First-principles data

HSE06 predicts that Ti2WNi (space group Fm-3m) (+1.5% uniaxial strain along [001]) has an average volume per atom of 14.6 Å3/atom.
In experiments on Ti2Co (Fd-3m), the volume is 12.70 Å³/atom (diffraction). r²SCAN predicts that tetragonal Ti2Co (space group I4/mcm) has an average volume per atom of 14.7 Å3/atom.
rVV10 gives CuAgAl2C2O2Cl8 (space group P1) (-0.75% uniaxial strain along [010]) an average volume per atom of 23.4 Å3/atom.
BEEF-vdW gives tetragonal TiNbCN (space group P4/mmm) an average volume per atom of 10.5 Å3/atom.
Experiment gives Nb (Im-3m) a volume of 18.56 Å³/atom (diffraction). r²SCAN predicts that orthorhombic niobium metal (space group Fddd) has an average volume per atom of 18.3 Å3/atom.
rMS-RPBEl gives cubic Ba3InO (space group Pm-3m) an average volume per atom of 34.2 Å3/atom.
LDA predicts that rhombohedral BaSbO3 (space group R-3) has an average volume per atom of 14.7 Å3/atom.
PBEsol+D3 predicts that MgCd2ZnTe4 (space group Cm) has an average volume per atom of 31.2 Å3/atom.
r²SCAN predicts that trigonal Sr3Ag2Mg2P4 (space group P-3m1) ((10-10) plane strained biaxially by -2%) has an average volume per atom of 22.7 Å3/atom.
Experiment gives Ga2O3 (C2/m) a volume of 10.44 Å³/atom (273 K, diffraction). LDA gives Ga2O3 (space group Pbcn) an average volume per atom of 9.3 Å3/atom.
revTPSS predicts that cubic MnFe3 (space group Pm-3m) has an average volume per atom of 11.9 Å3/atom.
MACE-MPA-0 (machine-learned potential) gives triclinic In2AlGaB2N6 (space group P1) (at p = 4.5 GPa) an average volume per atom of 11.0 Å3/atom.
PET-OMat-S (machine-learned potential) predicts that cubic CoV (space group Pm-3m) has an average volume per atom of 12.2 Å3/atom.
PET-OMat-S (machine-learned potential) gives monoclinic Ni5Sn (space group C2/m) an average volume per atom of 12.2 Å3/atom.
PBEsol predicts that tetragonal BeSnP2 (space group I-42d) has an average volume per atom of 19.5 Å3/atom.
OFR2 predicts that tetragonal YV2Sn2 (space group I4/mmm) has an average volume per atom of 20.4 Å3/atom.
PET-OMat-S (machine-learned potential) predicts that InGaB2Sb4 (space group Amm2) has an average volume per atom of 25.2 Å3/atom.
WC gives monoclinic NbW4Mo (space group C2/m) (uniaxial [010] strain of -3%) an average volume per atom of 15.9 Å3/atom.
HSE06 predicts that Na2AgAsTe4 (space group I-4) has an average volume per atom of 33.2 Å3/atom.
HSE06 predicts that rhombohedral BaNiLiGa (space group R3m) has an average volume per atom of 22.8 Å3/atom.
r2SCAN+D3(BJ) gives K2SO3 (space group P-3m1) an average volume per atom of 17.3 Å3/atom.
r²SCAN predicts that Au2HgGeTe4 (space group I-42m) (-1% uniaxial strain along [100]) has an average volume per atom of 31.6 Å3/atom.
Experiment gives unstrained AgAlS2 (P3m1) a volume of 18.14 Å³/atom (diffraction). HSE06 gives rhombohedral silver aluminium sulfide (space group R-3m) (uniaxial [1-100] strain of -2.4%) an average volume per atom of 19.4 Å3/atom.
r2SCAN-L gives YCdCu (space group I4mm) an average volume per atom of 20.9 Å3/atom.
PBEsol predicts that orthorhombic MgZn4Se4Te (space group Imm2) has an average volume per atom of 24.2 Å3/atom.
Experimentally, FeRh (Pm-3m) has a volume of 13.41 Å³/atom (diffraction). PBEsol gives FeRh (space group Pmma) (remark: not the ground state) an average volume per atom of 12.1 Å3/atom.
PBEsol predicts that orthorhombic Sr2CaAu (space group Amm2) has an average volume per atom of 38.2 Å3/atom.
PBEsol predicts that rhombohedral KSr4 (space group R-3m) has an average volume per atom of 54.6 Å3/atom.
Stillinger-Weber (force field) gives rhombohedral Cd3Hg2SeTe4 (space group R3m) an average volume per atom of 32.5 Å3/atom.
LDA predicts that orthorhombic MgZrCo (space group Cmcm) (at p = 6 GPa) has an average volume per atom of 16.5 Å3/atom.
r2SCAN+D4 predicts that BeZnSe2 (space group I-42d) has an average volume per atom of 19.5 Å3/atom.
HSE06 predicts that monoclinic MgPd2Ag (space group C2/m) has an average volume per atom of 16.0 Å3/atom.